Compound; Symmetry; Case; Method; Result; measured
BiCuOS; P4/nmm; -; r2SCANh; volume 15.9 Å³/atom; -
LiBa4B3N6; R3m; -; r²SCAN; energy of formation -1.19 eV/atom; -
AlWO4; C2/m; -; PBE; volume 10.2 Å³/atom; volume 9.78 Å³/atom (diffraction)
EuAg2Si2; I4/mmm; -; r²SCAN; volume 19.4 Å³/atom; volume 19.48 Å³/atom (diffraction)
RbAl(SO4)2; P-3; -; r2SCAN+rVV10; volume 13.1 Å³/atom; -
SrCd2I6; P-31m; -; HSE06; calculated band gap 3.57 eV; -
Ta3C2; P63/mmc; -; r²SCAN; net moment 0.00 μB/atom; -
KAgNi2F6; Fm-3m; -; r2SCAN+U fit to orders, Monte Carlo; Néel temperature by the fit to orders 207 K; -
NaPd2H5; Cmmm; -; r²SCAN; Bader charge of H -0.21 e; -
LiZnNiF6; Cmm2; -; r2SCAN+U; calculated least direct gap 0.60 eV; -
LaFe2P2; I4/mmm; -; PBE; "density 6.52 g/cm³; energy above competing phases -78 meV/atom; cohesive energy 5.21 eV/atom; states at Fermi level 0.80 per eV per atom"; -
Ni5ZnGa2; Pmm2; -; r²SCAN; "shear modulus 55.2 GPa; Young's modulus 151 GPa"; -
KNaF2; P4/nmm; -; r2SCAN0; energy of formation -2.90 eV/atom; -
RbLuO2; R-3m; -; r2SCAN+rVV10; volume 16.0 Å³/atom; volume 15.98 Å³/atom (diffraction)
ScRhGa2; Cmcm; -; r²SCAN; volume 16.5 Å³/atom; -
ZnMnO2; Cm; -; r2SCAN+U; net moment 0.00 μB/atom; -
Cs2CaYbCl6; Fm-3m; -; r2SCAN+rVV10; energy of formation -2.65 eV/atom; -
FeTa3O2; Cmcm; -; PBE; "largest atomic moment 2.13 μB; magnetisation 0.00 T; size of the spin polarisation at Fermi level 0.0 %; lead of parallel spins over the best other order -1 meV per magnetic atom"; -
PdCr2Te4; Fd-3m; -; r²SCAN; volume 25.7 Å³/atom; -
BaMnPb; P4/nmm; -; r²SCAN; "largest atomic moment 4.38 μB; magnetisation 0.00 T; size of the spin polarisation at Fermi level 0.0 %; lead of parallel spins over the best other order -137.4 meV per magnetic atom"; -
cubic CsSnBr3; -; -; r²SCAN; bulk modulus 22 GPa; -
RbGa3; I-4m2; -; HSE06; calculated band gap 0.57 eV; -
Cu2Mn3O8; C2/m; -; r2SCAN+U; "density 5.33 g/cm³; energy above competing phases 10 meV/atom"; density 5.23 g/cm³ (monoclinic, single crystal, directly measured density, not X-ray)
CaBe2P2; P-3m1; -; AFQMC on cohesion (against r2SCAN); correction by AFQMC to the cohesive energy -0.10 eV per atom; -
La2BrCl2; P-3m1; -; HSEsol; calculated band gap 0.76 eV; -
Ta2CoBe3; P63/mmc; -; r²SCAN; bulk modulus 181 GPa; -
MgTlBi; Pnma; -; r2SCAN with spin-orbit coupling; band gap with spin-orbit coupling in r2SCAN 0.00 eV; -
FeCr2Te4; C2/m; -; PBE; energy of formation -0.11 eV/atom; -
Co2FeSi; Fm-3m; double counting: fixed, kelvin: 1200; PBEsol+DMFT at 1200 K with a fixed double counting; magnetic ions' share of the states at the poorer edge of the gap by DMFT, taken as 0 if there is no gap or a wide band sets it 0.0 %; -
O3-NaCrO2; R-3m; -; r²SCAN; bulk modulus 137 GPa; -
CeNi2Zn; R-3m; -; r²SCAN; "largest atomic moment 0.88 μB; magnetisation 0.00 T; size of the spin polarisation at Fermi level 0.0 %"; -
CdAl2SeS3; P1; -; r²SCAN; calculated band gap 3.06 eV; -